DFT results

Crystal	Space group	System	Theory	Remark	Ionization potential (IP) [eV]	observed
BN	P6̄m2	2D sheet, 2-layer	r²SCAN	doubtful	6.10	-
diamond cubic Si	Fd-3m	(110) surface, 5.8 Å film, hydrogen-capped	HSE06	-	5.27	-
Ga5AsSb4	Imm2	(100) surface, 8.7 Å film	PBE	-	4.63	-
GaSe	-	neutral point defect V_Se in a sheet, 36-atom supercell	WC	-	5.43	-
AlInPAs (112̄0) surface	R3m	12.4-Å-thick slab	HSE06	-	5.50	-
zincblende HgTe (110) surface	-	9.2-Å-thick slab	HSE06	-	5.37	HgTe (F-43m): ionisation energy = 5.5 eV (photoelectric threshold)
ordered Ga₀.₅Al₀.₅N (010) surface	Pmc2₁	5.4-Å-thick slab	PBE0@PBE	-	7.06	-
Ca₂SrF₆ (110) surface	Immm	13.0-Å-thick slab	PBE+D3(BJ)	-	7.85	-
ordered ZnS₀.₅Se₀.₅ (112̄0) surface	P3m1	3.9-Å-thick slab	PBE	-	6.16	-
ordered Ge₀.₅Si₀.₅O₂ (001) surface	P4̄2₁m	5.6-Å-thick slab	LDA	-	8.20	-
GaInO3	R-3	(0001) surface, 18.8 Å film	r²SCAN	-	6.26	-
wurtzite ZnO (101̄0) surface	-	8.5-Å-thick slab	PBE	-	5.79	ionisation energy = 7.82 eV ((10-10) face)